Zn<sub>5</sub>S<sub>4</sub>Te (space group #119) by PBE0-1/3 => theoretical direct band gap 3.404 eV, Voigt–Reuss–Hill shear modulus 32.40 GPa, Hill-averaged Young's modulus 84.31 GPa, elastic stiffness constant C<sub>11</sub> 124.6 GPa, elastic stiffness constant C<sub>12</sub> 32.64 GPa, elastic stiffness constant C<sub>13</sub> 56.86 GPa
TaLi<sub>7</sub>O<sub>6</sub> (space group #146), biaxially strained by +2.4% in the (0001) plane, cell otherwise fixed by r2SCAN+rVV10+SOC => theoretical direct band gap 5.056 eV
Al<sub>2</sub>Zn<sub>2</sub>Se<sub>5</sub> (space group #164) by HSE06+D3 => theoretical direct band gap 1.490 eV
ZnCd<sub>3</sub>Se<sub>3</sub>Te (space group #6), under biaxial strain of -1.6% in the (010) plane by EV93 => theoretical direct band gap 1.366 eV
Zn<sub>3</sub>BeTe<sub>4</sub> (space group #215), under biaxial strain of -3% in the (001) plane by BLYP+D3(BJ)-ATM => theoretical direct band gap 1.756 eV
YAcNa<sub>2</sub>S<sub>4</sub> (space group #10) by MS-PBEl => theoretical direct band gap 2.978 eV
SnSe (space group #186) by DFT-LDA (remark: doubtful: the gap is so narrow that the bands may be crossed or inverted) => theoretical direct band gap 0.083 eV [experimental value: SnSe (Pnma): smallest direct gap = 1.3 eV]
double perovskite TaLa<sub>2</sub>NaO<sub>6</sub> by HSE06 hybrid DFT => theoretical direct band gap 5.906 eV
ReBa<sub>2</sub>H<sub>7</sub> (space group #8), under biaxial strain of +1.6% in the (001) plane by WC => theoretical direct band gap 1.543 eV
Au<sub>2</sub>SiS<sub>3</sub> (space group #36), with the lattice vectors of Ag<sub>2</sub>SiS<sub>3</sub> by r2SCAN meta-GGA => theoretical direct band gap 1.982 eV
InGaAl2N4 (space group I-42m), +2.4% biaxial strain in the (001) plane by GLLB-SC => theoretical direct band gap 3.226 eV
MgGa2SiAs4 (space group I-42m) by MGGAC => theoretical direct band gap 2.031 eV
RbI<sub>2</sub> (space group #139) by DFT (PBEsol) => theoretical direct band gap 1.706 eV
MgGeP2 (space group I-42d) by vdW-DF-C09 => theoretical direct band gap 1.427 eV [experimental value: MgGeP2 (sphalerite, F-43m): band gap = 2.0 eV]
RhGaLi<sub>2</sub>O<sub>4</sub> (space group #10) by DD-r2SCANH => theoretical direct band gap 4.270 eV
Al<sub>6</sub>Si<sub>5</sub> (space group #167), with the lattice vectors of Al<sub>6</sub>Ge<sub>5</sub> by GW (G₀W₀@r2SCAN) => theoretical direct band gap 1.082 eV
AlIn<sub>3</sub>As<sub>4</sub> (space group #25) by M06-SX => theoretical direct band gap 1.011 eV
Pb3Mg3Se5Te (space group P3m1), on the lattice of Cd3Mg3Se5Te by CAM-B3LYP => theoretical direct band gap 4.052 eV
Cu<sub>2</sub>Y<sub>2</sub>Zn<sub>2</sub>As<sub>3</sub>P (space group #8), under biaxial strain of +2% in the (001) plane by r2SCANh+SOC => theoretical direct band gap 0.711 eV, ΔE vs. the undeformed cell 6.507 meV atom⁻¹, mean biaxial stress (tension positive) 2.737 GPa
GaAl2N3 (space group P-3m1), +1.2% shear strain between [0001] and [1-100] by rMS-RPBEl => theoretical direct band gap 4.159 eV [experimental value: GaAl2N3 (alloy, P63mc): band gap = 4.87 eV (film, optical transmittance and reflectance)]
Cd<sub>3</sub>MgS<sub>3</sub>Se (space group #156), at p = 4 GPa by HSE06 hybrid DFT => theoretical direct band gap 2.131 eV
Sc<sub>2</sub>CaSrP<sub>2</sub>O<sub>2</sub> (space group #6) by HSE06 hybrid DFT => theoretical direct band gap 2.498 eV
beta-SiC, under biaxial strain of +0.5% in the (110) plane by r2SCAN meta-GGA => theoretical direct band gap 4.974 eV [experimental value: unstrained SiC (cubic, F-43m): smallest direct gap = 6.0 eV (300 K)]
PbSnAu<sub>2</sub>Ag<sub>2</sub>O<sub>4</sub> (space group #5) by TASK => theoretical direct band gap 1.905 eV
kesterite SnZnCu<sub>2</sub>Se<sub>4</sub>, at p = 3 GPa by HSE06 hybrid DFT => theoretical direct band gap 0.896 eV [experimental value: SnZnCu2Se4 (tetragonal (kesterite or stannite), I-4) at ambient pressure: band gap = 0.95 eV (300 K, spectroscopic ellipsometry)]
Cu<sub>2</sub>CaGeS<sub>4</sub> (space group #23) by evGW0@r2SCAN => theoretical direct band gap 2.277 eV
AgSrAsO<sub>4</sub> (space group #63) by r2SCANh => theoretical direct band gap 3.674 eV
In<sub>2</sub>ZnAu<sub>2</sub>Se<sub>4</sub>S (space group #8) by HSE12s+SOC => theoretical direct band gap 0.372 eV, directionally averaged hole effective mass (harmonic mean) 0.188 mₑ
LuRbTe<sub>2</sub> (space group #166), with the lattice vectors of CsLuTe<sub>2</sub> by WC => theoretical direct band gap 1.685 eV
RbCsH<sub>2</sub> (space group #160) by DFT (PBEsol) => theoretical direct band gap 2.431 eV
TiAl<sub>2</sub>MgO<sub>6</sub> (space group #146), ε_[0001] = -1.2%, uniaxial by HSE06 hybrid DFT => theoretical direct band gap 5.371 eV, ΔE vs. the undeformed cell 1.384 meV atom⁻¹, uniaxial stress (tension positive) -3.991 GPa
GaAlAsSb (space group Pmm2), at 1.5 GPa by GAM => theoretical direct band gap 0.320 eV